{"formula": "rock-salt HfC", "sg": "#225", "xc": "DFT (PBE)", "volume [Å^3/atom]": 12.6}
{"formula": "zinc-blende BP", "sg": "#216", "xc": "GW (G0W0@PBE)", "theoretical bandgap [eV]": 1.99, "experiment": "band gap 2.0 eV (298 K)"}
{"formula": "MgGeN2", "sg": "#156", "case": "biaxial ε∥ = +0.75%, (0001) plane", "xc": "SevenNet-l3i5 (machine-learned potential)", "volume [Å^3/atom]": 12.4}
{"formula": "ordered Ge0.25Si0.75", "sg": "#115", "case": "+1.5% [110]/[001] shear strain", "xc": "GW (G0W0@PBE)", "theoretical bandgap [eV]": 0.79}
{"formula": "BeHgZnTe3", "sg": "P3m1", "xc": "DFT-LDA", "hole effective mass (harmonic mean over directions) [m_e]": 0.134}
{"formula": "GaP", "xc": "HSE06@PBE", "theoretical direct gap Eg,dir [eV]": 2.790, "experiment": "smallest direct gap 2.78 eV (E0 end point of the alloy series)"}
{"formula": "AlP3N4", "sg": "#215", "xc": "DFT (PBEsol)", "theoretical density [g/cm3]": 3.248, "average nearest-neighbour interatomic distance [angstrom]": 1.927, "cell length a [angstrom]": 4.481, "average nearest-neighbor distance at the 4-coordinate P site [angstrom]": 1.912}
{"formula": "TiFe", "sg": "Pm-3m", "case": "on the lattice of TiRe", "xc": "DFT-LDA", "K0 [GPa]": 100}
{"formula": "HfNbB2", "sg": "#166", "case": "in the HfNbC2 lattice", "xc": "r2SCAN meta-GGA", "bulk resistivity × MFP, basal plane [10⁻¹⁶ Ω m²]": 9.101, "c-axis resistivity–mean free path product [10⁻¹⁶ Ω m²]": 9.153}
{"formula": "LiF", "case": "biaxial ε∥ = +0.5%, (111) plane", "xc": "DFT (PBEsol)", "average lattice thermal conductivity at 300 K [W m⁻¹ K⁻¹]": 13.15, "lattice thermal conductivity κ⊥ (normal to c) at 300 K [W m⁻¹ K⁻¹]": 13.10, "lattice thermal conductivity κL along c at 300 K [W m⁻¹ K⁻¹]": 13.26, "κl,avg (300 K, no isotope scattering) [W m⁻¹ K⁻¹]": 13.23, "experiment": "unstrained LiF (Fm-3m): thermal conductivity 0.1 W/(cm K) (273 K, lattice part, isotopically pure 7Li), thermal conductivity 0.113 W/(cm K) (single crystal, at 273 or 293 K), thermal conductivity 11 W/(m K)"}
{"formula": "TiWCN", "sg": "P4/mmm", "xc": "r2SCAN meta-GGA", "mean density of states in a window of roughly ±0.2 eV centred on EF [states/eV per atom]": 0.450, "ħω_p (directional average) [eV]": 8.391, "basal-plane Drude plasma energy ħω_p [eV]": 8.129, "bare c-axis plasma frequency ωp,c [eV]": 8.891, "orientation-averaged ρλ product [10⁻¹⁶ Ω m²]": 5.655, "bulk resistivity × MFP, basal plane [10⁻¹⁶ Ω m²]": 6.038}
{"formula": "Zr2TaC3", "sg": "#139", "xc": "r2SCAN meta-GGA", "mean density of states in a window of roughly ±0.2 eV centred on EF [states/eV per atom]": 0.211}
{"formula": "rock-salt ScAs", "sg": "Fm-3m", "xc": "r2SCAN meta-GGA", "electrical resistivity at 300 K [μΩ cm]": 17.4, "experiment": "resistivity 219 μΩ cm (powder, 300 K, four-lead)"}
{"formula": "ordered Sc0.5Ga0.5N", "sg": "#156", "case": "biaxial ε∥ = +2%, (0001) plane", "xc": "DFT (PBE)", "hole effective mass (harmonic mean over directions) [m_e]": 1.163, "E(ε) − E(0) [meV per atom]": 6.995, "average of the two in-plane principal stresses (tension taken as positive) [GPa]": 4.199}
{"formula": "3C-SiC", "sg": "F-43m", "case": "-3% uniaxial strain along [001]", "xc": "TPSS", "remark": "doubtful: the result may have an error that comes from the set-up or the analysis", "average electron effective mass [m_e]": 0.30, "experiment": "unstrained SiC (zincblende, F-43m): electron mass 0.31 m_e"}
{"formula": "CdS", "sg": "#36", "xc": "DFT (PBEsol)", "cell length a [angstrom]": 4.130, "unit-cell parameter b [angstrom]": 7.152, "unit-cell edge length c [angstrom]": 6.721, "theoretical density [g/cm3]": 4.834, "average nearest-neighbour interatomic distance [angstrom]": 2.525, "average nearest-neighbor distance around Cd (CN = 4) [angstrom]": 2.526, "experiment": "CdS (greenockite, hexagonal, P63mc): density 4.82 g/cm³"}
{"formula": "ordered Cd0.5Hg0.5Se0.5Te0.5", "sg": "#156", "xc": "DFT (PBEsol)", "theoretical density [g/cm3]": 6.837, "average nearest-neighbour interatomic distance [angstrom]": 2.690, "cell length a [angstrom]": 4.466, "unit-cell edge length c [angstrom]": 7.305, "average nearest-neighbor distance at the 4-coordinate Hg site [angstrom]": 2.732}
{"formula": "CsCl-type BeNi", "xc": "DFT (PBE)", "remark": "doubtful: the average over energy may be far from the value at the Fermi level itself, and can even change the other way", "mean density of states in a window of roughly ±0.4 eV centred on EF [states/eV per atom]": 0.396}
{"formula": "RhO2", "sg": "#136", "case": "-4.5% biaxial strain in (110), no Poisson relaxation", "xc": "DFT (PBEsol)", "average nearest-neighbour interatomic distance [angstrom]": 1.873, "shortest bond length from Rh to its first coordination sphere [angstrom]": 1.841, "longest Rh bond length in the first coordination shell [angstrom]": 1.925}
{"formula": "NbTaMo2", "sg": "Fm-3m", "xc": "DFT-LDA", "mean density of states in a window of roughly ±0.2 eV centred on EF [states/eV per atom]": 0.569, "average electron speed at the Fermi level [10⁵ m/s]": 8.312}
{"formula": "NbMoCo6", "sg": "#187", "xc": "MACE-MPA-0 (machine-learned potential)", "volume [Å^3/atom]": 11.9}
{"formula": "NbWMo2", "sg": "#225", "xc": "DFT (PBE)", "volume [Å^3/atom]": 16.3}
{"formula": "RuAl", "sg": "#198", "xc": "DFT (PBEsol)", "remark": "without LO-TO splitting", "maximum zone-center phonon frequency (no LO-TO splitting) [1/cm]": 407}
{"formula": "HfTaNbN3", "sg": "I4mm", "xc": "DFT (PBE)", "theoretical bandgap [eV]": 0.00}
{"formula": "TaNbC", "sg": "P3m1", "xc": "r2SCAN meta-GGA", "volume [Å^3/atom]": 14.0}
{"formula": "Cr3Si-type V3Au", "xc": "r2SCAN meta-GGA", "E_form [eV/atom]": -0.07}
{"formula": "dolomite CaMgC2O6", "case": "-3% biaxial strain in (0001), no Poisson relaxation", "xc": "r2SCAN meta-GGA", "theoretical bandgap [eV]": 5.78}
{"formula": "GaB2N2P", "sg": "#119", "case": "biaxial ε∥ = +2.4%, (001) plane", "xc": "HSE03", "theoretical bandgap [eV]": 1.60}
{"formula": "TiRu2Al", "sg": "#225", "case": "in the TiNi2Al lattice", "xc": "r2SCAN meta-GGA", "electrical resistivity at 300 K [μΩ cm]": 16.9}
{"formula": "TiSi2C3", "sg": "I-4m2", "case": "+1% biaxial strain in the (001) plane", "xc": "PET-OMAD-S (machine-learned potential)", "E(ε) − E(0) [meV per atom]": 2.232, "average of the two in-plane principal stresses (tension taken as positive) [GPa]": 3.138}
{"formula": "Ti2GaC MAX phase", "xc": "DFT (PBEsol)", "remark": "doubtful", "phonon-limited basal-plane resistivity at 300 K [μΩ cm]": 9.983, "c-axis ρe-ph at 300 K [μΩ cm]": 43.89, "λe-ph": 0.173, "electron mean free path at 300 K [nm]": 12.76}
{"formula": "NiCu2Pt", "sg": "#216", "xc": "r2SCAN meta-GGA", "magnetic moment per atom [μB/atom]": 0.19}